crystal, space group, case, experiment, method, remark, result
SnSb4Se7, P2_1/m, "neutral He at an interstitial site (He_{i}), 48-atom host supercell", -, r²SCAN+rVV10, -, largest displacement of a host atom 0.098 Å
Sr2NiCu, R3m, -, -, BEEF-vdW, -, density of states N(E) averaged over approximately EF ± 0.2 eV 0.765 states/eV per atom; ⟨vF⟩ 3.893 10⁵ m/s
HfSn2S3Se3, R3, -, -, rVV10, -, lowest Γ-point phonon frequency excluding acoustic modes (imaginary reported as negative) 53.84 cm^-1
SnI2O6F2, P21, "neutral I vacancy (site 2 of 2), 44-atom cell", undoped SnI2O6F2 (P21): band gap = 4.08 eV, HSE06+SOC, doubtful, calculated maximum bandgap in the neighbourhood of the Fermi energy 3.221 eV
L12 Pt3Ag, -, "Mo replacing Pt (Mo_{Pt}), 1/24 substitution", -, HSE06, -, density of states N(E) averaged over approximately EF ± 0.4 eV 0.569 states/eV per atom
Pd3PtGe2, C2/c, "(001) surface, 3.8 Å film", -, r2SCAN, -, average nearest-neighbour interatomic distance 2.468 Å; slab thickness between the outermost nuclei 2.168 Å; minimum nearest-neighbour distance 2.440 Å
SrPtH4, Immm, -, -, PBEsol, -, vt (polycrystal) 1.730 km/s; Debye temperature from elastic wave velocities 252.4 K
LaY5Al4, P4/mmm, "neutral Al vacancy (site 1 of 2), 40-atom cell, from the pure elements", -, HSE06, doubtful: it includes the strain energy of another functional's geometry, ΔEf 1.30 eV
HfTaMn2, P4/mmm, "(110) surface, 8.7 Å film", -, r2SCAN, -, density of states N(E) averaged over approximately EF ± 0.2 eV 0.702 states/eV per atom; degree of spin polarisation around EF -60.18 %; largest atomic spin magnetic moment 2.867 Bohr magnetons
ScZr2Ni2, P4/mbm, "(1 0 1) face, 10.4 Å thick layer", -, r2SCAN, -, density of states N(E) averaged over approximately EF ± 0.2 eV 0.982 states/eV per atom
YLuO3, Cm, -, -, HSE06, -, calculated maximum bandgap in the neighbourhood of the Fermi energy 5.687 eV; calculated ε(lowest unoccupied) − ε(highest occupied) 5.687 eV
ZrPbO4, I4_1md, -, -, r²SCAN+rVV10, doubtful: it includes the strain energy of another functional's geometry, formation energy -2.41 eV per atom
Sc5PBiAs3, Imm2, -, -, PBEsol, -, density of states N(E) averaged over approximately EF ± 0.4 eV 0.211 states/eV per atom; mixing energy relative to Sc5PBi4 and Sc5PAs4 in the Immm structure 24.80 meV atom⁻¹
LaCr2P2, I4/mmm, "(1 0 1) face, 3.6 Å thick layer", -, PBEsol, -, average nearest-neighbour interatomic distance 2.393 Å; slab thickness between the outermost nuclei 2.471 Å; minimum nearest-neighbour distance 2.263 Å
molybdenum dioxydichloride, Cc, -, MoO2Cl2 (phase not stated): density = 3.31 g/cm³ (290 K), r²SCAN+rVV10, -, lattice parameter along the a axis 14.29 Å; b-axis lattice constant 3.927 Å; lattice parameter c 7.702 Å; theoretical density 3.170 g/cc; average nearest-neighbour interatomic distance 1.949 Å; lattice angle β of the conventional cell 105.5 deg
TiVRhGa, F-43m, -, -, PBEsol, -, volume 14.1 Å^3/atom
Zr3SnTe8, P63mc, "neutral Zr interstitial, 24-atom cell, from the pure elements", -, PBEsol, -, ΔEf -2.80 eV
CrAsTe, Pca2_1, "(1 0 0) face, 9.4 Å thick layer", -, SCAN+rVV10, doubtful: it includes the strain energy of another functional's geometry, surface energy per unit area 0.88 J/m²
Cs2K2SnGeF12, C2, -, -, MS-B86bl, -, calculated E_gap 6.21 eV
Ag4Zn5Al, P4/mmm, "(1 1 0) face, 5.9 Å thick layer", -, LDA, -, workfunction 4.64 eV
WTiMo2S8, Pmm2, "Sb replacing Mo (Sb_{Mo}) (site 2 of 2), 1/4 substitution", -, optB88-vdW, doubtful: it includes the strain energy of another functional's geometry, energy of substitution 4.52 eV
Al4Zr2C5, C2/m, "Br replacing C (Br_{C}) (next to 6 Zr), 1/15 substitution", -, WC, -, density of states N(E) averaged over approximately EF ± 0.4 eV 0.188 states/eV per atom
CoTeI, -, "neutral I vacancy in a sheet, 36-atom cell, from the pure elements", -, r²SCAN+rVV10, doubtful: it includes the strain energy of another functional's geometry, ΔEf 2.02 eV
NbSi, P2_13, "neutral Si vacancy (V_{Si}), 32-atom host supercell", -, PBEsol, -, density of states N(E) averaged over approximately EF ± 0.4 eV 0.563 states/eV per atom
Sr2Ag3ZnAl4, C222, "Au replacing Ag (Au_{Ag}) (4-fold site), 1/9 substitution", -, r²SCAN+SOC, doubtful: it includes the strain energy of another functional's geometry, energy of substitution -1.10 eV
SrCa2Mg2Ga2, R-3m, "(11-20) face, 7.3 Å thick layer", -, HSE06, -, workfunction 3.21 eV
MgCuS2, P3m1, "(11-20) surface, 7.6 Å film", -, r2SCAN, -, average nearest-neighbour interatomic distance 2.264 Å; slab thickness between the outermost nuclei 6.375 Å; minimum nearest-neighbour distance 2.171 Å
ScPdP, Pnma, "(0 0 1) face, 3.7 Å thick layer", -, HISS, -, calculated min. direct gap 0.485 eV
Ir2Ni3, R-3m, -, -, PBEsol, -, density of states N(E) averaged over approximately EF ± 0.2 eV 1.665 states/eV per atom; degree of spin polarisation around EF -8.47 %; polycrystalline shear modulus in the Voigt-Reuss-Hill approximation 139.8 GPa; Young's modulus (Voigt–Reuss–Hill average) 359.5 GPa; elastic tensor component C11 519.8 GPa; elastic tensor component C12 206.8 GPa
Rb2LiAlF6, P-3m1, "(11-20) face, 11.7 Å thick layer", -, r2SCAN, -, E_vac − E_CBM 1.00 eV
Mg2Cd3STe4, Cm, "Au substituting for Mg, 1 in 6", -, r2SCAN, -, lattice parameter along the a axis 7.753 Å; b-axis lattice constant 22.61 Å; lattice parameter c 4.483 Å; ⟨dNN⟩ at the dopant site 2.472 Å; lattice volume change on a per-atom basis -0.634 %
InGaO2, R-3m, "(11-20) face, 6.0 Å thick layer", -, LDA, -, calculated E_gap 0.00 eV